Calculations on Co3Pt3Ni2 [Pmm2] with DFT (PBEsol) yield a D$_{calc}$ of 14.84 g cm⁻³, an avg. NN distance r$_{NN}$ of 2.539 Å, a lattice constant a of 2.634 Å, a b of 3.583 Å, a c-axis lattice parameter of 10.43 Å and an average Pt-site bond length (12 nearest neighbors) of 2.600 Å.

With PBEsol+D3, we obtain for wurtzite GaAs [P6$_3$mc, no. 186] a frequency of the lowest Γ-point optical mode (negative values denote imaginary frequencies) of 51.84 1/cm.

With DFT (PBE), we obtain for CaSrRu$_2$O$_6$ [Imm2, no. 44] a N(E) within ~0.2 eV of E$_F$ of 0.431 states/eV per atom, a spin polarization around the Fermi energy of -56.28 % and a largest local spin magnetic moment μ$_{spin}$ of 1.375 μB.

Calculations on Hg$_2$Cd$_2$S$_3$Se [P3m1, no. 156] (-0.5% biaxial strain in the (11-20) plane) with DFT (LDA) yield a strain energy of 0.291 meV per atom and an average in-plane normal stress (+ tensile, − compressive) of -0.373 GPa.

Calculations on PbZn3Se2Te2 [Cm] with SevenNet-l3i5+D3(BJ) (machine-learned potential) yield a volume of 28.0 Å3/atom.

As measured, unstrained YbMn2Sb2 (P-3m1) has a volume of 26.35 Å³/atom (diffraction). With SevenNet-l3i5 (machine-learned potential), we obtain for YbMn$_2$Sb$_2$ [P-3m1, no. 164] (-3% biaxial strain in the (0001) plane) a volume of 25.1 Å3/atom.

Measurements on SnO2 (P42/mnm) find a volume of 11.91 Å³/atom (diffraction). With DFT (PBE), we obtain for cassiterite (SnO$_2$) a volume of 12.6 Å3/atom.

Calculations on W$_4$Cr [R-3m, no. 166] (-1% biaxial strain in the (11-20) plane) with DFT (PBE) yield a N(E) within ~0.2 eV of E$_F$ of 0.540 states/eV per atom, a strain energy of 5.169 meV per atom and an average in-plane normal stress (+ tensile, − compressive) of -5.273 GPa.

Calculations on Mg3ZnO4 [Pm-3m] with DFT (PBE) yield a theoretical electronic band gap of 1.99 eV.

With rSCAN, we obtain for GeCSi$_6$ [Cm, no. 8] a N(E) within ~0.2 eV of E$_F$ of 0.071 states/eV per atom.

With PET-OMat-S (machine-learned potential), we obtain for TiMoIr4 [F-43m] an E$_{form}$ of -0.08 eV per atom.

Calculations on polar orthorhombic ZrO$_2$ (-1% biaxial strain in the (001) plane) with PET-MAD-S 1.6 (machine-learned potential) yield a strain energy of 3.159 meV per atom and an average in-plane normal stress (+ tensile, − compressive) of -4.563 GPa.